Crystal & Space group & System & Theory & Remark & Result & measured \\
\hline
monoclinic K5YBa2S6 & No. 12 & - & DFT-r2SCAN & - & computed minimum vertical band gap 1.737 eV & - \\
orthorhombic ordered Ti2BiSb2.5As0.5 & No. 38 & -2.4% (010) biaxial strain & r²SCAN+D3(BJ)-ATM & - & cell volume per atom 20.7 Å^3/atom & - \\
hexagonal Al2Pt3La & No. 191 & - & DFT-HSE06 & - & density of states within about 0.2 eV of the Fermi energy 0.298 states/eV per atom & - \\
orthorhombic In3Sc4N7 & No. 71 & - & PET-OMat-S+D3(BJ) (machine-learned potential) & - & heat of formation -1.13 eV atom⁻¹ & - \\
trigonal Sn2ZrSSe5 & No. 156 & - & rVV10 & - & B0 35 GPa & - \\
tetragonal ordered Ru2NiAl0.5In2.5 & No. 139 & - & MACE-MPA-0 (machine-learned potential) & - & stiffness matrix element C44 74.68 GPa; VRH Poisson's ratio 0.307; longitudinal sound velocity vl (polycrystalline) 4.834 km s⁻¹; polycrystalline transverse sound velocity 2.549 km s⁻¹; elastic-constant Debye temperature TD 337.0 K & - \\
orthorhombic CuPt2Nb & No. 47 & - & PET-OMat-S (machine-learned potential) & - & wavenumber of the lowest-lying optical phonon at the Brillouin zone centre (negative if imaginary) 93.50 cm⁻¹ & - \\
tetragonal Ga2MgGeN4 & No. 121 & uniaxially strained by -1.5% along [001], zero transverse strain & DFT-PBEsol & without LO-TO splitting & highest optical phonon frequency at Γ 722 cm⁻¹ & - \\
hexagonal TlCoCl3 (thallium cobalt trichloride) & No. 194 & - & DFT-r2SCAN & - & net magnetic moment μ 0.60 μ_B/atom & - \\
chalcopyrite CuGaS2 & I-42d & +1.5% biaxial strain in the (001) plane & DFT-PBEsol & - & wavenumber of the lowest-lying optical phonon at the Brillouin zone centre (negative if imaginary) 82.32 cm⁻¹ & - \\
trigonal ZrHf2S3Se3 & No. 156 & at p = 2 GPa & rVV10 & without LO-TO splitting & highest optical phonon frequency at Γ 317 cm⁻¹ & - \\
triclinic ordered PtI0.5Br1.5 & No. 1 & -3% (001) biaxial strain & DFT-r2SCAN & - & first-shell I bond distance (max.) 2.617 Å; relative change in the (001) interplanar spacing 3.700 % & - \\
wurtzite indium monophosphide & No. 186 & -0.8% strain applied along the [11-20] axis & Vashishta (force field) & - & cell volume per atom 25.7 Å^3/atom & unstrained InP (F-43m): volume 25.03 Å³/atom (diffraction) \\
tetragonal Sr4AsBiO & No. 107 & - & DFT-r2SCAN & - & cell volume per atom 29.9 Å^3/atom & - \\
L12 trinickel aluminide & - & - & OFR2 & - & net magnetic moment μ 0.20 μ_B/atom & saturation moment per atom 0.0575 μB (L12) \\
cubic AlAu & No. 198 & - & r²SCAN-L & - & density of states within about 0.2 eV of the Fermi energy 0.200 states/eV per atom & - \\
cubic GaRhRuNb & No. 216 & - & PET-OMat-S (machine-learned potential) & - & cell volume per atom 15.1 Å^3/atom & - \\
monoclinic Sn6Si5Ge & No. 8 & - & MACE-MPA-0 (machine-learned potential) & - & cell volume per atom 27.4 Å^3/atom & - \\
Cs2Pb2I4ClBr & Amm2 & - & DFT-r2SCAN & - & average electronic part of the relative permittivity 4.660; zero-frequency electronic refractive index (directional average) 2.159 & - \\
rhombohedral SnPd3 & No. 166 & - & SCAN & - & computed E_gap 0.00 eV & - \\
hexagonal Al2AuAgO4 & No. 187 & (1+1) SL & DFT-PBEsol & - & average electronic part of the relative permittivity 7.355; mean phonon thermal conductivity κph at a temperature of 300 K 35.94 W/m-K; lattice contribution to the thermal conductivity normal to the c axis at 300 K 42.09 W/m-K; κL,c(300 K) 23.64 W/m-K; isotropic average of the lattice thermal conductivity tensor at 300 K in the absence of isotopic disorder 36.18 W/m-K; zero-frequency electronic refractive index (directional average) 2.712 & - \\
cubic GaGd3O & No. 221 & -2.4% strain applied along the [001] axis & DFT-PBEsol & not the ground state & wavenumber of the lowest-lying optical phonon at the Brillouin zone centre (negative if imaginary) 93.45 cm⁻¹ & - \\
trigonal ordered Mg0.25Hg0.125Zn0.625Te & No. 156 & - & r²SCAN+rVV10 & - & heat of formation -0.59 eV atom⁻¹ & - \\
YAP (yttrium monoaluminate) & - & +1.2% strain applied along the [100] axis & DD-r²SCANH & - & computed E_gap 8.65 eV & - \\
hexagonal HfSiO4 (hafnium(IV) silicate) & No. 186 & - & PBEsol+U & - & computed minimum vertical band gap 4.919 eV & - \\
hexagonal InSc2N & No. 194 & - & PET-OMat-S (machine-learned potential) & - & stiffness matrix element C44 51.92 GPa; VRH Poisson's ratio 0.213; longitudinal sound velocity vl (polycrystalline) 5.640 km s⁻¹; polycrystalline transverse sound velocity 3.405 km s⁻¹; elastic-constant Debye temperature TD 432.4 K & - \\
rhombohedral Ag2Mo & No. 166 & - & DFT (LDA) & - & density of states within about 0.2 eV of the Fermi energy 0.698 states/eV per atom; average band velocity magnitude at EF 6.015 10⁵ m/s & - \\
rhombohedral CaMgS2 & No. 166 & - & vdW-DF-cx & - & heat of formation -2.03 eV atom⁻¹ & - \\
tetragonal Cu2CaSi2N & No. 139 & - & DFT-PBEsol & - & density of states within about 0.2 eV of the Fermi energy 0.267 states/eV per atom; Hill shear modulus 47.86 GPa; aggregate Young's modulus Y (VRH) 126.2 GPa; stiffness matrix element C11 146.3 GPa; stiffness matrix element C12 74.75 GPa; stiffness matrix element C13 94.25 GPa & - \\
orthorhombic HgAuCsTe2 & No. 67 & - & DFT-PBEsol & - & polycrystalline transverse sound velocity 0.768 km s⁻¹; elastic-constant Debye temperature TD 78.20 K & - \\
orthorhombic CoSi (cobalt monosilicide) & No. 62 & +2.4% (001) biaxial strain & DFT-r2SCAN & - & density of states within about 0.2 eV of the Fermi energy 0.613 states/eV per atom; strain energy 14.54 meV atom⁻¹; avg. in-plane stress (+ = tension) 8.152 GPa & - \\
rhombohedral SnPb3Se2Te2 & No. 160 & - & DFT-r2SCAN & without LO-TO splitting & highest optical phonon frequency at Γ 144 cm⁻¹ & - \\